Computed values

Compound & Symmetry & System & Method & Remark & Result & experiment \\
\hline
wurtzite gallium monoarsenide & - & (10$\bar{1}$0) facet, 14.1 Å film & HSE06@PBE & - & electron affinity 3.99 eV & GaAs (F-43m): electron affinity 4.07 eV (p-type) \\
AgCoSi$_{4}$ & R$\bar{3}$m, No. 166 & - & SevenNet-0 (machine-learned potential) & doubtful: it relaxed to a cell whose proportions differ from the given one's by over 8% & volume 15.4 Å³ per atom & - \\
TiHfSrBaO$_{6}$ & Pmm2, No. 25 & - & PBE & - & mean distance from Hf to its 6 nearest neighbours 2.089 Å & - \\
Ba2SrO3 & P-3m1 & La substituting for Ba, 25% La & PW91 & doubtful & net spin moment of the cell 0.207 μB; largest spin moment on one atom 0.030 μB & - \\
perovskite TiYO$_{3}$ & - & (001) facet, 5.2 Å film & PBEsol & - & calculated band gap 0.00 eV & bulk TiYO3 (Pnma): band gap 1.0 eV (Mott gap, approximate) \\
WTe2 & - & sheet & r2SCAN+rVV10 & - & ionization potential 4.86 eV & - \\
NbTaSc$_{2}$O$_{8}$ & P2, No. 3 & Hf$_{Sc}$ center (site 1 of 2), 1 in 4 & PBE & - & calculated widest gap near the Fermi level 3.686 eV; calculated gap between filled and empty levels 0.000 eV & - \\
CSi$_{3}$ & R3m, No. 160 & (11$\bar{2}$0) facet, 4.9 Å film & PET-OMat-S (machine-learned potential) & - & surface energy 1.07 J/m² & - \\
Ca2Mn3O8 & C2/m & - & PBEsol & not the ground state & energy of formation -2.27 eV per atom & - \\
ordered AlSb$_{0.75}$P$_{0.25}$ & P$\bar{4}$3m, No. 215 & neutral Sb$_{i}$ center, 32-atom cell & HSEsol & doubtful & net spin moment of the cell 1 μB & - \\
InAl$_{5}$As$_{6}$ & Cm, No. 8 & - & PBE & - & calculated band gap 1.44 eV & - \\
SnMg$_{3}$ & P6$_{3}$/mmc, No. 194 & (0001) facet, 5.1 Å film & LDA & - & density of states within about 0.2 eV of the Fermi level 0.540 states/eV per atom & - \\
ordered NiGe$_{0.5}$Si$_{0.5}$ & Pmn2$_{1}$, No. 31 & - & PET-OMat-S (machine-learned potential) & without LO-TO splitting & top optical phonon 383 cm⁻¹ & - \\
HgMgSeTe & R3m, No. 160 & (11$\bar{2}$0) facet, 6.7 Å film & PBE & - & electron affinity 3.69 eV & - \\
PtNiSi2 & Pmc21 & (010) surface, 17.6 Å film & PBE & - & work function 4.69 eV & - \\
ZrSi$_{2}$ (zirconium disilicide) & Fddd, No. 70 & Ge$_{Si}$ center, 1 in 24 & r2SCAN & - & density of states within about 0.4 eV of the Fermi level 0.324 states/eV per atom & - \\
Bi$_{2}$S$_{3}$ (bismuth trisulfide) & C2/m, No. 12 & - & rev-vdW-DF2 & - & hole mass (harmonic mean over directions) 0.959 m_e & - \\
ordered Sn$_{0.875}$Ge$_{0.125}$ & P$\bar{4}$3m, No. 215 & - & r2SCAN+rVV10 & - & density of states within about 0.4 eV of the Fermi level 0.067 states/eV per atom & - \\
hexagonal close-packed zinc metal & - & neutral Zn$_{i}$ center, 36-atom cell & PBE & - & largest shift of a host atom 0.586 Å & - \\
TiAl & P-6m2 & (11-20) surface, 7.2 Å film & r2SCAN & - & work function 3.41 eV & - \\
TiN (titanium(III) nitride) & - & Bi$_{Ti}$ center, 1 in 16 & PBE & - & density of states within about 0.4 eV of the Fermi level 0.382 states/eV per atom & - \\
ordered Hf$_{0.5}$Ti$_{0.5}$O$_{2}$ & I$\bar{4}$m2, No. 119 & (100) facet, 3.9 Å film & PET-OMAD-S (machine-learned potential) & - & surface energy 0.75 J/m² & - \\
NaCl-type calcium monosulfide & - & P$_{S}$ center, 12.5% P & PBEsol & - & net spin moment of the cell 0.906 μB; largest spin moment on one atom 0.414 μB & - \\
2H-MoSSe & P63mc & I substituting for S, under +1.5% of biaxial strain in the (0001) plane, 1 in 8 & rev-vdW-DF2 & - & calculated widest gap near the Fermi level 0.477 eV; calculated gap between filled and empty levels 0.000 eV & MoSSe (P3m1): optical gap 1.68 eV (film, 1 layer, photoluminescence) \\